Calculated properties

Calculations on CoSi2 (I4/mcm) (at a pressure of 6 GPa) with DFT (PBEsol) yield a V/N of 11.5 A^3/atom. Experiment gives CoSi2 (Fm-3m) at ambient pressure a volume of 12.87 Å³/atom (diffraction).

Calculations on Ag3Pt5 (Amm2) with r2SCAN meta-GGA yield a V/N of 16.0 A^3/atom.

Calculations on Zn2GaNO2 (Cmc21) with MACE-MPA-0 (machine-learned potential) yield a V/N of 12.2 A^3/atom.

Calculations on C15 NbCr2 (-1.6% axial strain in the [001] direction) with HSE06 hybrid DFT yield a V/N of 13.5 A^3/atom. Experiment gives unstrained NbCr2 (Fd-3m) a volume of 14.13 Å³/atom (diffraction).

With r2SCAN meta-GGA, we obtain for Al5As3Se3 (Pmm2) a V/N of 24.1 A^3/atom.

With DFT-LDA, we obtain for BaCuAlSi2 (I-4m2) (+1.6% uniaxial strain along [001]) a V/N of 18.9 A^3/atom.

With PBE0+SOC, we obtain for LuScS2F2 (Imma) a V/N of 14.6 A^3/atom.

Calculations on ZnAl2Se4 (P-42m) with r2SCAN meta-GGA yield a V/N of 23.9 A^3/atom. Measurements on ZnAl2Se4 (I-4) find a volume of 23.58 Å³/atom (diffraction).

Calculations on ZrGeO4 (I41/amd) with rigid-ion Morse (force field) yield a V/N of 11.8 A^3/atom. In the lab, ZrGeO4 (I41/a) shows a volume of 10.41 Å³/atom (diffraction).

Calculations on KSrP (F-43m) with SevenNet-l3i5 (machine-learned potential) yield a V/N of 34.6 A^3/atom.

With rSCAN, we obtain for InGaAl2N4 (R3m) (-2.4% biaxial strain in the (0001) plane) a V/N of 11.4 A^3/atom.

Calculations on Ba2Cu3S5 (Cmmm) (+2% biaxial strain in the (001) plane) with N12 yield a V/N of 23.9 A^3/atom.

With PET-OMAD-S (machine-learned potential), we obtain for In6GaSbAs6 (R3m) a V/N of 28.3 A^3/atom.

Calculations on VNi6Bi (P4/mmm) (under biaxial strain of -1% in the (001) plane) with DFT (PBEsol) yield a V/N of 12.0 A^3/atom.

Calculations on Zr4RuRh (P4/mmm) with SevenNet-0 (machine-learned potential) yield a V/N of 19.6 A^3/atom.

Calculations on RbK4AuSb2 (R-3m) with HSE06 hybrid DFT yield a V/N of 38.0 A^3/atom.

Calculations on ordered Mg0.25Cd0.75Te (C2/m) with PET-OMat-S (machine-learned potential) yield a V/N of 29.0 A^3/atom.

With PET-OMat-S (machine-learned potential), we obtain for Ga2AlAsSb2 (P3m1) (+1.5% axial strain in the [0001] direction) a V/N of 28.3 A^3/atom.

Calculations on Ba2Ac2O4IBr (Amm2) with optB86b-vdW yield a V/N of 25.7 A^3/atom.

Calculations on Ca2Cu3 (P-3m1) with HISS yield a V/N of 24.7 A^3/atom.

With r2SCAN meta-GGA, we obtain for Ga4AlP4As (Imm2) (under biaxial strain of +1.6% in the (010) plane) a V/N of 21.3 A^3/atom.

Calculations on BaIrSiO6 (P312) (-1% axial strain in the [11-20] direction) with r2SCAN meta-GGA yield a V/N of 13.8 A^3/atom.

With r2SCAN meta-GGA, we obtain for KAgSe (P4/nmm) a V/N of 26.1 A^3/atom. Experiment gives KAgSe (P4/nmm) a volume of 25.84 Å³/atom (diffraction).

With DFT (PBEsol), we obtain for SrGe2Br5Cl (Cm) a V/N of 32.3 A^3/atom.